* Mg2GePbP4 in I-4: MACE-MPA-0 (machine-learned potential) atomic volume 25 Å^3/atom
* Zr-Cu-Ni-Ga compound Zr8CuNiGa2 in P422: DFT (LDA) atomic volume 18 Å^3/atom
* scandium nickel phosphide ScNiP in Pnma: MACE-MPA-0 (machine-learned potential) atomic volume 14 Å^3/atom
* tantalum vanadium silicide Ta2VSi2 in P4/mbm: DFT-PBEsol atomic volume 15 Å^3/atom
* Ru4SbAs3S4 in P1: hybrid DFT (HSE06) atomic volume 16 Å^3/atom
* lithium gold sulfide LiAuS2 in C2/m: DFT-PBEsol atomic volume 19 Å^3/atom
* Cd8O2SeS5 in Pm: SevenNet-l3i5+D3(BJ) (machine-learned potential) atomic volume 23 Å^3/atom
* sodium manganese hydride Na2MnH6 in Fm-3m: SevenNet-0 (machine-learned potential) atomic volume 10 Å^3/atom
* ordered FeAsTe0.25Se0.75 in P1: DFT (r2SCAN) atomic volume 16 Å^3/atom
* copper mercury indium telluride CuHgInTe3 in Cm: DFT-PBEsol atomic volume 31 Å^3/atom
* Ti-Ni compound Ti2Ni in Cmcm: DFT-PBEsol atomic volume 14 Å^3/atom [measured: Ti2Ni (Fd-3m): volume 14.94 Å³/atom (diffraction)]
* ordered In0.75Al0.125Ga0.125As0.25Sb0.75 in Cm: DFT (r2SCAN) atomic volume 32 Å^3/atom